DFT results

- Al9Ir2 (P21/c, monoclinic), -3.6% uniaxial strain along [001]: DFT-LDA DOS near E_F (about ±0.4 eV) 0.216 states/eV per atom
- ordered Ta5Ge1.5Si1.5 (Fmm2, orthorhombic), +2% uniaxial strain along [001]: GGA-PBE DOS near E_F (about ±0.4 eV) 0.505 states/eV per atom, strain energy 5.989 meV/atom, stress along the uniaxial loading direction (positive for tension) 5.904 GPa
- GaV4S8 (F-43m, cubic): DFT-LDA DOS near E_F (about ±0.4 eV) 0.731 states/eV per atom, largest local magnetic moment (spin contribution) 0.003 Bohr magnetons [observed: GaV4S8 (rhombohedral lacunar spinel, R3m): ordered moment = 0.22 μB (for V, 1.5 K, powder neutron diffraction)]
- NbTa2RuO8 (Cmmm, orthorhombic), on the lattice of RuIr2NbO8: GGA-PBEsol DOS near E_F (about ±0.4 eV) 0.319 states/eV per atom
- spinel CoNi2O4 (Fd-3m): GGA-PBEsol (remark: doubtful) DOS near E_F (about ±0.4 eV) 0.396 states/eV per atom, spin polarization around the Fermi energy -82.33 %, largest local magnetic moment (spin contribution) 2.175 Bohr magnetons
- AlHf3C2 (P63/mmc, hexagonal), on the lattice of Ta3AlC2: rSCAN DOS near E_F (about ±0.4 eV) 0.238 states/eV per atom
- ordered HfTa1.5Nb0.5C3 (Pm, monoclinic): DFT-LDA DOS near E_F (about ±0.4 eV) 0.287 states/eV per atom
- Al8NAs4Sb3 (P3m1), at 1 GPa: DFT-LDA DOS near E_F (about ±0.4 eV) 0.085 states/eV per atom
- WNb3S8 (P-6m2): r²SCAN (remark: doubtful) DOS near E_F (about ±0.4 eV) 0.499 states/eV per atom
- MnLiSeTe (Cm, monoclinic), +3% uniaxial strain along [100]: GGA-PBEsol DOS near E_F (about ±0.4 eV) 0.251 states/eV per atom, largest local magnetic moment (spin contribution) 3.893 Bohr magnetons, stress along the uniaxial loading direction (positive for tension) 1.219 GPa
- ordered Hf0.5Zr0.5Si2 (Pmma, orthorhombic): GGA-PBEsol DOS near E_F (about ±0.4 eV) 0.250 states/eV per atom
- Sn3TaSe8 (P2/m, monoclinic), +1% biaxial strain in the (010) plane: LDA (VWN) DOS near E_F (about ±0.4 eV) 0.235 states/eV per atom
- HfMoCN (P-6), at 12 GPa: PW91 DOS near E_F (about ±0.4 eV) 0.309 states/eV per atom
- Si8C3Ge5 (Cm, monoclinic): MS2 DOS near E_F (about ±0.4 eV) 0.125 states/eV per atom
- BaMn2As2 (barium manganese arsenide) (I4/mmm, tetragonal), spins alternating (100) planes: AM05 DOS near E_F (about ±0.4 eV) 0.360 states/eV per atom, largest local magnetic moment (spin contribution) 3.616 Bohr magnetons [observed: BaMn2As2 (tetragonal ThCr2Si2-type, I4/mmm): ordered moment = 3.88 μB (for Mn, 10 K, neutron powder diffraction)]
- Ga6SbBi5 (Cm), -4.5% uniaxial strain along [010]: BLYP DOS near E_F (about ±0.4 eV) 0.166 states/eV per atom, stress along the uniaxial loading direction (positive for tension) -2.143 GPa
- Mo3Ti3C4Si2 (P3m1, trigonal), on the lattice of Ti3Ta3C4Si2: GGA-PBEsol DOS near E_F (about ±0.4 eV) 0.525 states/eV per atom
- CoS (cobalt(II) sulfide) (P63/mmc, hexagonal): GGA-PBE DOS near E_F (about ±0.4 eV) 0.969 states/eV per atom
- CuAgAs2S2 (Pmn21, orthorhombic), -0.5% uniaxial strain along [100]: GGA-PBEsol DOS near E_F (about ±0.4 eV) 0.094 states/eV per atom, strain energy 0.096 meV/atom, stress along the uniaxial loading direction (positive for tension) -0.274 GPa
- Ni5Co3Si8 (Pm, monoclinic), +2% uniaxial strain along [001]: GGA-PBE DOS near E_F (about ±0.4 eV) 0.352 states/eV per atom, strain energy 2.168 meV/atom, stress along the uniaxial loading direction (positive for tension) 3.259 GPa
- MoRe3O12 (P4/mmm, tetragonal), on the lattice of W3MoO12: MS2 (remark: doubtful) DOS near E_F (about ±0.4 eV) 0.210 states/eV per atom
- Al12Hf3Sc (P4mm, tetragonal): GGA-PBEsol DOS near E_F (about ±0.4 eV) 0.293 states/eV per atom
- Al9Nb2TaTi4 (Pmmm, orthorhombic), +2% biaxial strain in the (010) plane: DFT-LDA DOS near E_F (about ±0.4 eV) 0.639 states/eV per atom, strain energy 10.44 meV/atom, average in-plane stress (σ_xx + σ_yy)/2 (tensile > 0) 5.402 GPa
- Nb3CoS6 (P6322, hexagonal), -1.5% biaxial strain in the (0001) plane: GGA-PBEsol DOS near E_F (about ±0.4 eV) 0.479 states/eV per atom, strain energy 6.517 meV/atom, average in-plane stress (σ_xx + σ_yy)/2 (tensile > 0) -4.250 GPa
- E-phase NiTiSi, at 9 GPa: SCAN DOS near E_F (about ±0.4 eV) 0.447 states/eV per atom
- AlB7N6Sb2 (Pm, monoclinic): PBE+D3(BJ) DOS near E_F (about ±0.4 eV) 0.134 states/eV per atom
- ordered TaW1.5Mo0.5N3 (Amm2, orthorhombic), +4.5% uniaxial strain along [010], other dimensions held: GGA-PBEsol DOS near E_F (about ±0.4 eV) 0.491 states/eV per atom
- Al10Ni3Rh2 (P4/mmm, tetragonal), +1.5% biaxial strain in the (001) plane: GGA-PBEsol DOS near E_F (about ±0.4 eV) 0.410 states/eV per atom, strain energy 4.851 meV/atom, average in-plane stress (σ_xx + σ_yy)/2 (tensile > 0) 3.388 GPa
- Al8CuRh2Ti (Cmmm, orthorhombic): DFT-LDA DOS near E_F (about ±0.4 eV) 0.390 states/eV per atom
- ZnNi3Ru2 (P4/mmm, tetragonal): DFT-LDA DOS near E_F (about ±0.4 eV) 1.095 states/eV per atom
- ordered NbW0.5Mo0.5S4 (Pmm2, orthorhombic): PBE+D3(BJ) DOS near E_F (about ±0.4 eV) 0.438 states/eV per atom, Hill-averaged shear modulus G_H 35.00 GPa, Young's modulus E in the Hill approximation 87.38 GPa, Hill-averaged Poisson ratio 0.248
- Ir3Ge7-type molybdenum antimonide: GGA-PBEsol DOS near E_F (about ±0.4 eV) 0.838 states/eV per atom